Computed values

[CHGNet 0.3.0 (machine-learned potential)] cubic ZnCdGa4O8 (F-43m), at 2.5 gigapascals: volume per atom = 11.2 Å^3/atom
[revPBE] K6TaNbSe8 (R3): calculated smallest valence-to-conduction band gap at the same k-point = 1.942 eV
[PBE+D3(BJ)] monoclinic SnGe2Si3N8 (Pm), uniaxial strain ∥ [001]: -1%: calculated smallest valence-to-conduction band gap at the same k-point = 2.724 eV
[WC] hexagonal Pd6AlBBi (P-6): density of states within about 0.2 eV of the Fermi energy = 0.308 states/eV per atom
[GGA-PBEsol] face-centered cubic platinum: density of states within about 0.2 eV of the Fermi energy = 1.800 states/eV per atom, Fermi-surface average of vF = 4.329 10⁵ m/s, GH = 65.43 GPa, Hill-averaged Young's modulus = 182.6 GPa, single-crystal elastic constant C11 = 356.8 GPa, single-crystal elastic constant C12 = 256.0 GPa; vs observed: shear modulus = 60.8 GPa (293 K), Young's modulus = 172 GPa (293 K), C11 = 347 GPa (cubic, single crystal, 298 K), C12 = 251 GPa (cubic, single crystal, 298 K)
[MACE-MPA-0 (machine-learned potential)] perovskite-type RbNbO3 (Amm2): volume per atom = 14.6 Å^3/atom; vs observed: volume = 13.63 Å³/atom (300 K, diffraction)
[RPBE] tetragonal Ti2MnIr (P4/mmm): Fermi-surface average of vF = 3.419 10⁵ m/s
[r²SCAN+rVV10] orthorhombic Sn2PI (Pmc21) (remark: doubtful: it includes the strain energy of another functional's geometry): E_form = -0.08 eV atom⁻¹
[rev-vdW-DF2] monoclinic Mg2SnGeO4 (Cm), uniaxial strain ∥ [100]: -1%: longest Ge–neighbour distance in the first coordination sphere = 2.268 Å, mean lateral strain ε_lat = 0.316 %
[GGA-PBE] NiSi2 (Fm-3m), at 3 GPa: density of states within about 0.2 eV of the Fermi energy = 0.294 states/eV per atom, Fermi-surface average of vF = 6.798 10⁵ m/s
[GGA-PBE] Nb2AlC MAX phase (P63/mmc): density of states within about 0.2 eV of the Fermi energy = 0.406 states/eV per atom
[SevenNet-0 (machine-learned potential)] SrTi2HfO6 (R32): lowest q = 0 optical phonon frequency ν_opt (minus sign if imaginary) = -193.4 1/cm